Formula & Space group & Case & Functional & Calculated band-gap energy [eV] & measured \\
\hline
Ba2NbSnO6 & P4/mmm & at 10 GPa & PBE & 0.00 & - \\
Ba1 O3 Ti1 & Amm2 & +1.5% biaxial strain in the (001) plane & HSE06 & 3.88 & Ba1 O3 Ti1 (P4mm): band gap 3.1 eV (undoped, approximate) \\
ordered Ge$_{0.25}$Si$_{0.75}$O$_2$ & Immm & - & LDA (VWN) & 3.78 & - \\
ordered Ba$_3$Ge$_{0.5}$Sn$_{0.5}$O & P4/mmm & on the lattice of Ba6PbSnO2 & HSE06 & 0.00 & - \\
ordered Ba$_{0.5}$Sr$_{0.5}$FCl & Imma & +1% uniaxial strain along [010] & HSE06@PBE & 7.10 & - \\
In1 N1 Sr1 & P4$_2$/mmc & - & TPSS & 0.00 & - \\
t-ZrO$_2$ & - & at 7.5 GPa & r²SCAN & 4.60 & ZrO2 (tetragonal, P42/nmc) at ambient pressure: band gap 5.8 eV \\
WSTe & - & sheet & HSE06 & 1.74 & - \\
As2 S1 Zr2 & P6$_3$/mmc & - & PBEsol & 0.00 & - \\
InSe & I4/mcm & - & r²SCAN & 0.00 & InSe (layered bulk crystal, polytype not specified, R3m): band gap 1.35 eV (optical transmission) \\
As2 Mn1 O6 & P$\bar{3}$1m & - & PBE0 & 3.47 & - \\
B1 N1 & - & ultrathin sheet & HSE06 & 5.62 & - \\